Lattice constant c, by material and method

TmH3 (P63/mmc): calculated: GGA-PBEsol 6.403 Å | expt.: 6.489 Å (LaF3 type (tysonite))
chalcopyrite LiInTe2 (I-42d): calculated: GGA-PBEsol 12.59 Å; DFT-LDA 12.44 Å; PBE0 12.64 Å; r²SCAN 12.67 Å; HSE 12.65 Å | expt.: 12.46 Å; 12.486 Å (tetragonal); 12.498 Å (chalcopyrite)
Pr8CoGa3 (P63mc): calculated: GGA-PBE 7.111 Å | expt.: 6.903 Å (polycrystal, 295 K, powder XRD); 6.91 Å (Pr8CoGa3 type)
K2NiSe2O6 (R-3m): calculated: PBE+U 18.81 Å | expt.: 18.472 Å
Ruddlesden-Popper Ba2ZrS4: calculated: HSE 15.74 Å; GGA-PBE 15.81 Å; DFT-LDA 15.44 Å; GGA-PBEsol 15.57 Å; r²SCAN 15.83 Å | expt.: 15.964 Å (powder); 15.911 Å (single crystal, 100 K, single-crystal X-ray diffraction)
β-BBO (BaB2O4): calculated: r²SCAN 12.71 Å | expt.: 12.752 Å (223 K, diffraction); 12.729 Å (β, X-ray diffraction); 12.729 Å (173 K, diffraction); 12.657 Å (163 K, diffraction)
MgCe2Cu2 (P4/mbm): calculated: GGA-PBEsol 3.597 Å | expt.: 3.872 Å (X-ray diffraction)
LaSbOSe2 (P4/nmm): calculated: GGA-PBE 14.69 Å | expt.: 14.345 Å (powder, X-ray diffraction)
Ce2Cu2In (P4/mbm): calculated: r²SCAN 3.752 Å | expt.: 3.924 Å (polycrystal, X-ray powder diffraction)
SmCo12B6 (R-3m): calculated: GGA-PBE 7.418 Å | expt.: 7.482 Å (SrNi12B6 type, 298 K)
Tm2O2S (P-3m1): calculated: GGA-PBEsol 6.455 Å | expt.: 6.521 Å (powder XRD); 6.538 Å (La2O3 type); 6.523 Å (diffraction)
USbS (P4/nmm): calculated: GGA-PBEsol 8.225 Å | expt.: 8.53 Å (ZrSiS type)
HgCePd (P-62m): calculated: GGA-PBEsol 3.84 Å | expt.: 3.953 Å
CdI2-type VI2: calculated: r2SCAN+D3(BJ) 6.707 Å; HSE06+D3 6.873 Å | expt.: 6.753 Å (CdI2 type); 6.76 Å; 6.75 Å (CdI2 type, 298 K)
Ni3Sn2S2 (R-3m): calculated: GGA-PBE 13.21 Å | expt.: 13.192 Å (shandite, rhombohedral, 293 K, hexagonal setting, powder XRD); 13.209 Å (powder neutron diffraction at room temperature); 13.169 Å (diffraction); 13.196 Å (powder X-ray diffraction)
matlockite-type BaClF (P4/nmm): calculated: GGA-PBE 7.328 Å; DFT-LDA 7.042 Å; PBE0 7.266 Å; revPBE 7.453 Å; HSE 7.272 Å | expt.: 7.225 Å (PbFCl type)